{"formula": "YPd2Zn4", "sg": "P42/mnm", "xc": "PET-OMat-S (machine-learned potential)", "bulk modulus B0 [GPa]": 94}
{"formula": "Sn2Ti2ZrS10", "sg": "P3m1", "case": "N-on-S substitution (site 6 of 10), 1 in 30", "xc": "r²SCAN+D3(BJ)", "lattice parameter a [angstrom]": 3.561, "c [angstrom]": 29.01, "doped-site bond distance d_avg, averaged over the 3 nearest neighbours [angstrom]": 2.172, "atomic volume change ΔΩ/Ω0 [%]": -0.957}
{"formula": "MgB4", "sg": "Pnma", "case": "Au substituting for B (6-fold site), 1 in 32", "xc": "TM", "ΔE_sub [eV]": 4.1}
{"formula": "AuLa2Sb4", "sg": "P-4m2", "case": "neutral Sb antisite on the Au site, 28-atom cell", "xc": "MS0", "D(E) averaged from about 0.4 eV below to about 0.4 eV above EF [states/eV per atom]": 0.393}
{"formula": "stannite SnHgCu2S4", "experiment": "band gap = 0.9 eV (powder, diffuse reflectance)", "xc": "HSE06", "calculated widest gap in the density of states around EF [eV]": 0.729, "calculated energy separation between the highest filled and lowest empty states [eV]": 0.729}
{"formula": "L12 trinickel aluminide", "case": "Au-on-Ni substitution, 1 in 24", "xc": "HSE06", "remark": "doubtful", "ΔE_sub [eV]": 0.6}
{"formula": "AlGaIn2P4", "sg": "Pc", "case": "neutral In antisite on the P site (next to 1 Al, 2 Ga and 1 In), 32-atom cell", "xc": "PBEsol+D3(BJ)", "remark": "doubtful: the moment doesn't fit the electron count, so bands are partly filled on this k-mesh", "net spin magnetic moment per cell [μB]": 0.671, "highest spin moment of any atom [μB]": 0.183}
{"formula": "CuNi2Co", "sg": "R-3m", "xc": "r²SCAN+rVV10", "net spin moment [μ_B/atom]": 0.8}
{"formula": "Si3GeSn2", "sg": "P3m1", "case": "Pb-on-Si substitution (site 5 of 6), 1 in 18", "xc": "optB86b-vdW", "remark": "doubtful: it includes the strain energy of another functional's geometry", "ΔE_sub [eV]": 0.9}
{"formula": "ReSTe", "sg": "P-1", "case": "sheet, 1 layer", "xc": "rVV10", "calculated lowest direct bandgap [eV]": 0.945}
{"formula": "6H-barium ruthenium trioxide", "xc": "HSE03", "D(E) averaged from about 0.4 eV below to about 0.4 eV above EF [states/eV per atom]": 0.443}
{"formula": "GaAl2PN2", "sg": "C2", "xc": "HSE03", "calculated electronic band gap [eV]": 0.0}
{"formula": "Y5SbBi4", "sg": "Immm", "xc": "HSE06", "remark": "doubtful: it includes the strain energy of another functional's geometry", "formation enthalpy [eV atom⁻¹]": -1.2}
{"formula": "Ag4La3Mg", "sg": "P4/mmm", "case": "neutral Mg antisite on the La site (12-fold site), 32-atom cell, from the pure elements", "xc": "r²SCAN+D3(BJ)+SOC", "remark": "doubtful: it includes the strain energy of another functional's geometry", "defect formation enthalpy ΔHf [eV]": 0.3}
{"formula": "Ti4N2PSb", "sg": "P-6m2", "case": "neutral Ti-on-Sb antisite, 32-atom cell", "xc": "LAK", "D(E) averaged from about 0.4 eV below to about 0.4 eV above EF [states/eV per atom]": 0.527}
{"formula": "AgZrSi2", "sg": "P4/nmm", "xc": "PBEsol", "volume per atom [Å3/atom]": 17}